Y5Ga3 (P4/ncc): calculated and measured properties

### Volume
| source | value | notes |
|---|---|---|
| DFT-r2SCAN | 25.88 Å³/atom | calculated |
| lab | 25.85 Å³/atom | diffraction |